According to r²SCAN, CaGeO3 wollastonite (P-1) (+2.4% biaxial strain in the (001) plane) has a V/N of 15.0 Å³ per atom. Experiment gives unstrained CaGeO3 (P-1) a volume of 14.31 Å³/atom (diffraction). At the PBEsol level, Ag₂Sb₂MnTe₆ (C2/m) shows a V/N of 27.2 Å³ per atom. At the HSE06 level, ZnAl2S2TeSe (P1) shows a V/N of 24.2 Å³ per atom. According to SevenNet-l3i5+D3(BJ) (machine-learned potential), YLuCl2Br4 (C2) has a V/N of 32.4 Å³ per atom. At the r²SCAN+D3(BJ) level, C₃H₉ISn (P2₁/m) shows a V/N of 13.5 Å³ per atom. At the PET-OMat-S (machine-learned potential) level, Ti₂VAu (P4/mmm) shows a V/N of 16.0 Å³ per atom. According to rev-vdW-DF2, alpha-PbO has a V/N of 20.5 Å³ per atom. Measurements on PbO (P4/nmm) find a volume of 19.64 Å³/atom (2 K, diffraction). At the HSE06 level, Li₉BiSb₂ (Immm) ((001)-plane biaxial strain: +0.75%) shows a V/N of 17.9 Å³ per atom. At the PBEsol level, Cs₂SnCl₃Br (I4mm) shows a V/N of 37.7 Å³ per atom. According to r²SCAN+D3(BJ), NbS₂ (R3̄m) has a V/N of 19.8 Å³ per atom. According to LDA, CaNiCoC₂ (I4̄m2) has a V/N of 10.9 Å³ per atom. At the CHGNet 0.3.0 (machine-learned potential) level, RbZnAuTe₂ (Cmme) ((010)-plane biaxial strain: +2.4%) shows a V/N of 36.3 Å³ per atom. At the rVV10 level, C₁₀H₆Tl₂F₄N₄ (C2/m) (under 1 GPa) shows a V/N of 11.7 Å³ per atom. According to SG4, NbVNi8 (Pmmm) has a V/N of 11.3 Å³ per atom. At the PET-OMat-S (machine-learned potential) level, CrNi₂AuN (P4/mmm) (remark: not the ground state) shows a V/N of 11.7 Å³ per atom. At the r²SCAN level, Pb₂CaB₆O₁₂ (R3̄) shows a V/N of 12.0 Å³ per atom. At the MACE-MPA-0 (machine-learned potential) level, ordered Hg₀.₅Zn₀.₅Se₀.₂₅Te₀.₇₅ (P4̄m2) shows a V/N of 31.6 Å³ per atom. At the PBEsol level, Ti₄AlN₃ MAX phase ((101̄0)-plane biaxial strain: +2%) shows a V/N of 11.4 Å³ per atom. In experiments on unstrained Ti4AlN3 (P63/mmc), the volume is 11.33 Å³/atom (diffraction). At the PBEsol level, CrCu₃ (Pmmn) ((001)-plane biaxial strain: -1%) shows a V/N of 12.0 Å³ per atom. According to PBEsol, AgSbS₂ (Pnma) ((010)-plane biaxial strain: +1%) has a V/N of 22.9 Å³ per atom. In experiments on unstrained AgSbS2 (C2/c), the volume is 23.17 Å³/atom (diffraction). According to PET-OMAD-S (machine-learned potential), TlInZn2Bi2 (Cm) has a V/N of 25.3 Å³ per atom. At the MACE-MPA-0 (machine-learned potential) level, Ag₄In₃ (I4/mmm) (under 5 GPa) shows a V/N of 19.3 Å³ per atom. According to rVV10, CSe2 (Pa-3) (at 3 GPa) has a V/N of 24.3 Å³ per atom. According to r²SCAN, ordered Cd₀.₅Zn₀.₅Se₀.₂₅Te₀.₇₅ (Pmm2) has a V/N of 30.2 Å³ per atom.